We ran PET-MAD-S 1.6 (machine-learned potential) on barium lead titanium oxide (BaPbTi2O6) in Imm2, no. 44 ((001)-plane biaxial strain: -1%) and found that its elastic strain energy is 2.570 meV atom⁻¹ and its mean in-plane stress σ∥ (positive = tensile) is -3.297 GPa.
When CdCl2 in R-3m (+2% biaxial strain in the (0001) plane) is calculated with PBE+D3(BJ), the conduction-band effective mass is 0.38 m₀.
When hexagonal tungsten carbide is calculated with DFT (PBEsol), the bulk modulus B0 is 410 GPa. In experiments on it, the bulk modulus is 383 GPa (ceramic, hot-pressed, 2.8 wt% W2C, about 1% porosity).
When cobalt nickel silicide (CoNi2Si) in Fm-3m, no. 225 is calculated with AM05, the magnetic moment is 0.28 μ_B/atom.
We ran DFT (PBEsol) on titanium vanadium oxide (TiVO4) in Cmmm, no. 65 (+0.5% [001] uniaxial strain) and found that its mean atomic volume is 10.0 Å^3/atom.
When HfSTe in F-43m, no. 216 is calculated with DFT (PBE), the volumetric mass density is 6.623 g/cm³, the average nearest-neighbour interatomic distance is 2.672 Å, the lattice parameter a is 11.07 Å and the ⟨dNN⟩ (Hf site, 3-fold coordination) is 2.554 Å.
We ran SCAN on lead hafnium niobium oxide (Pb2HfNbO6) in P4/mmm, no. 123 ((110)-plane biaxial strain: +2.4%) and found that its DOS within ~0.2 eV of EF is 0.381 states/eV per atom.
We ran PET-OMAD-S (machine-learned potential) on TaMoCN in Cm, no. 8 and found that its formation enthalpy is -0.75 eV atom⁻¹.
We ran DFT (PBE) on LaCuOS (lanthanum copper oxysulfide) in P4/nmm, no. 129 ((110)-plane biaxial strain: +0.5%) and found that its out-of-plane strain normal to (110) is -0.389 %.
We ran r2SCAN meta-GGA on MnCr2O4 (manganese chromite) in F-43m, no. 216 and found that its theoretical energy band gap is 1.83 eV. Measurements on MnCr2O4 (Fd-3m) find a band gap of 2.5 eV (single crystal, 10 K, optical conductivity onset from reflectivity).
We ran DFT (PBEsol) on half-Heusler YAuSn in F-43m and found that its mean atomic volume is 24.4 Å^3/atom. As measured, YAuSn (P63mc) has a volume of 22.87 Å³/atom (diffraction).
When sodium manganese fluoride (NaMn2F7) in Cmmm, no. 65 is calculated with r2SCAN meta-GGA, the largest on-site spin moment is 3.760 Bohr magnetons.
When Zn2SSe in P3m1 is calculated with DFT (PBE), the mean atomic volume is 21.8 Å^3/atom.
We ran DFT (PBEsol) on ordered Ga0.75In0.25P in P3m1, no. 156 and found that its formation enthalpy is -0.33 eV atom⁻¹.
We ran EAM (force field) on intermetallic MoFe2Al in I4/mmm, no. 139 ((001)-plane biaxial strain: -3%) and found that its mean atomic volume is 13.4 Å^3/atom.
When molybdenum carbide (Mo6C5) in C2/m, no. 12 is calculated with DFT (PBE), the shortest C–neighbor distance in the first coordination shell is 1.995 Å and the longest C bond length in the first coordination shell is 2.236 Å.
We ran RPBE on B2 YRh and found that its orientationally averaged unscreened plasma frequency is 4.127 eV and its (ρλ)_avg over directions is 15.41 10⁻¹⁶ Ω m².
When CdHfNSb in P3m1, no. 156 is calculated with DFT (PBE), the mean atomic volume is 25.2 Å^3/atom.
We ran PBE+D3(BJ) on 2H-tungsten diselenide and found that its lowest q = 0 optical phonon frequency ν_opt (minus sign if imaginary) is 26.55 cm^-1, its one-third of the trace of the high-frequency dielectric tensor is 13.09 and its zero-frequency electronic refractive index (directional average) is 3.618. In experiments on WSe2 (P63/mmc), the refractive index is 4.5 (at 589 nm, only one index listed).
We ran DFT (PBE) on sodium manganese oxide (Na6MnO4) in P63mc, no. 186 and found that its magnetic moment is 0.45 μ_B/atom.
When barium zirconium titanium oxide (Ba2ZrTiO6) in Fm-3m, no. 225 is calculated with HSE06 hybrid DFT, the theoretical energy band gap is 3.80 eV. In experiments on Ba2ZrTiO6 (alloy, Pm-3m), the band gap is 3.3 eV (diffuse reflectance).
When PbAs2S4 in Pnma, no. 62 (-0.75% [001] uniaxial strain) is calculated with DFT (PBE), the directional harmonic mean hole mass ⟨1/mh*⟩⁻¹ is 0.843 m₀, the elastic strain energy is 0.152 meV atom⁻¹ and the σ_uniaxial (tensile > 0) is -0.236 GPa.
When HfVO4 in Pc (-3% biaxial strain in the (001) plane, other dimensions held) is calculated with r2SCAN meta-GGA, the largest on-site spin moment is 0.995 Bohr magnetons, the elastic strain energy is 34.48 meV atom⁻¹ and the mean in-plane stress σ∥ (positive = tensile) is -17.89 GPa.
We ran DFT (PBEsol) on Cd3S2Te in P-3m1 and found that its DOS within ~0.2 eV of EF is 0.191 states/eV per atom.
When SnPbSeTe in P21/m, no. 11 ((100)-plane biaxial strain: +2.4%) is calculated with DFT (PBEsol), the longest Te bond length in the first coordination shell is 3.364 Å and the out-of-plane strain normal to (100) is -1.470 %.
We ran LDA (VWN) on ordered Sn0.5Ge0.5O2 in Cmmm, no. 65 and found that its theoretical energy band gap is 0.51 eV.
We ran PET-OMAD-S+D3(BJ) (machine-learned potential) on GeSi2N4 in Pm, no. 6 (under uniaxial strain of -3% in the [001] direction, other dimensions fixed) and found that its elastic strain energy is 10.62 meV atom⁻¹ and its σ_uniaxial (tensile > 0) is -10.23 GPa.
We ran DFT (PBE) on ordered Mg0.5Zn0.5Te in P1, no. 1 (Cm ordered phase, 58% dissimilar pairs) and found that its lattice parameter a is 4.464 Å, its b lattice parameter is 7.747 Å, its lattice parameter c is 7.795 Å, its volumetric mass density is 4.503 g/cm³ and its average nearest-neighbour interatomic distance is 2.709 Å.
We ran DFT (PBEsol) on Hf4Zr4C3N5 in Cm (+1.8% shear strain between [100] and [010]) and found that its average nearest-neighbour interatomic distance is 2.255 Å, its shortest C–neighbor distance in the first coordination shell is 2.246 Å and its longest C bond length in the first coordination shell is 2.331 Å.
We ran PET-OMat-S (machine-learned potential) on TaAs (tantalum arsenide) in Fm-3m, no. 225 and found that its shear modulus (VRH average) is 45.73 GPa, its isotropic Young's modulus in the Voigt–Reuss–Hill (VRH) scheme is 124.8 GPa, its E − E(I41md) is 569.5 meV atom⁻¹ and its Poisson's ratio (Voigt–Reuss–Hill average) is 0.364.
We ran HSE06@PBE on MgGeO2 in Cmc21, no. 36 and found that its theoretical energy band gap is 2.74 eV.
When NbC (niobium monocarbide) in P-6m2, no. 187 is calculated with DFT (PBEsol), the Debye temperature from elastic wave velocities is 551.6 K. Measurements on NbC (Fm-3m) find a Debye temperature of 742 K (from elastic constants, per gram-atom basis, average or preferred value).